Calculated properties

Experiment gives SiC (R3m) a volume of 10.33 Å³/atom (diffraction). r2SCAN+rVV10 gives rock-salt SiC [Fm-3m] a volume of 8.1 Å³/atom.

In the lab, Cu2ZnSnSe4 (I-42m) shows a volume of 22.93 Å³/atom (diffraction). rev-vdW-DF2 predicts that kesterite CZTSe [I-4] has a volume of 24.1 Å³/atom.

PET-OMat-S+D3(BJ) (machine-learned potential) predicts that ordered Sn0.5Ge0.5O2 [Cmmm] has a volume of 11.0 Å³/atom.

Measurements on YN (Fm-3m) find a volume of 14.50 Å³/atom (diffraction). LDA predicts that rock-salt yttrium mononitride [Fm-3m] has a volume of 14.0 Å³/atom.

Measurements on SiO2 (P3121) find a volume of 12.55 Å³/atom (diffraction). PBEsol predicts that α-quartz silicon dioxide [P3121] has a volume of 12.9 Å³/atom.

In the lab, Ge (Fd-3m) shows a volume of 22.64 Å³/atom (298 K, diffraction). PBE gives R8 germanium a volume of 21.6 Å³/atom.

PBE predicts that GeSc2S4 [I-4m2] has a volume of 20.8 Å³/atom.

PBE predicts that As4CdIn2SeTl2 [R3m] has a volume of 30.7 Å³/atom.